DFT results

HSE03 predicts that monoclinic AsB3 [#8] has a calculated band gap of 0.00 eV.
HSE06@PBE predicts that Cd4SeTe3 [Pmm2] has a calculated band gap of 1.29 eV.
HSE06@PBE gives In2GeSiO7 [Cm] a calculated band gap of 3.96 eV.
PBEsol predicts that orthorhombic InScN2 [#33] (+2.4% uniaxial deformation along [100]) has a calculated band gap of 1.93 eV.
PBE predicts that MgGeO3 [C2/m] (+0.75% uniaxial strain along [100]) has a calculated band gap of 2.72 eV. In experiments on unstrained MgGeO3 (Pbca), the optical gap is 5.68 eV (polycrystal, 295 K, diffuse reflectance).
PBEsol gives Na2Au2TeSe [P4mm] (at 1 GPa) a calculated band gap of 0.00 eV.
GLLB-SC predicts that monoclinic InAl5P6 [#8] has a calculated band gap of 2.96 eV.
HSE03 gives a freestanding sheet of SnTiSe4 a calculated band gap of 0.00 eV.
PBE gives trigonal Cd2Zn6S5Se3 [#156] a calculated band gap of 0.88 eV.
HSE06 gives rock salt zinc sulfide [#225] a calculated band gap of 0.71 eV. Experiment gives ZnS (phase not stated) a band gap of 3.8 eV (direct).
AM05 gives InGaBiI [P63mc] a calculated band gap of 0.00 eV.
B3LYP predicts that monoclinic barium disulfide [#15] has a calculated band gap of 3.06 eV. Measurements on BaS2 (C2/c) find a band gap of 2.72 eV (nanostructure, diffuse reflectance).
RPBE predicts that trigonal Mn3Co6Ga2Sn [#164] (-3.6% uniaxial deformation along [0001]) has a calculated band gap of 0.00 eV.
HSE03 predicts that tetragonal Pb3ZrHf2O9 [#123] has a calculated band gap of 3.30 eV.
PBE predicts that rhombohedral TaSiGe2 [#160] has a calculated band gap of 0.00 eV.
HSE06@PBE predicts that trigonal YGe2SbTe5 [#156] ((0001) biaxial strain, ε = +0.75%) has a calculated band gap of 0.74 eV.